{"compound": "tetragonal In2Ga2BAs5", "space_group": "I-4m2, tetragonal", "method": "r2SCAN meta-GGA", "volume per atom [A^3/atom]": 22.9}
{"compound": "cubic Mg2Pd6B", "space_group": "Fm-3m, cubic", "method": "DFT (PBEsol)", "volume per atom [A^3/atom]": 14.3}
{"compound": "lonsdaleite (C)", "space_group": "P63/mmc", "method": "DFT-LDA", "volume per atom [A^3/atom]": 5.6, "expt.": "volume 5.56 Å³/atom (diffraction)"}
{"compound": "In5AlAs2P4", "space_group": "P1", "method": "PET-OMAD-S (machine-learned potential)", "volume per atom [A^3/atom]": 25.4}
{"compound": "orthorhombic Lu6PS4", "space_group": "Cmcm, orthorhombic", "method": "HSE06 hybrid DFT", "volume per atom [A^3/atom]": 20.4}
{"compound": "orthorhombic CaMg2CdTe3Se", "space_group": "Immm, orthorhombic", "method": "r2SCANh", "volume per atom [A^3/atom]": 27.0}
{"compound": "monoclinic Ba3In2Ge4", "space_group": "C2/m, monoclinic", "method": "r2SCAN meta-GGA", "volume per atom [A^3/atom]": 29.3}
{"compound": "monoclinic Y4NiRu3Ga", "space_group": "Cm, monoclinic", "method": "MACE-MPA-0 (machine-learned potential)", "volume per atom [A^3/atom]": 20.8}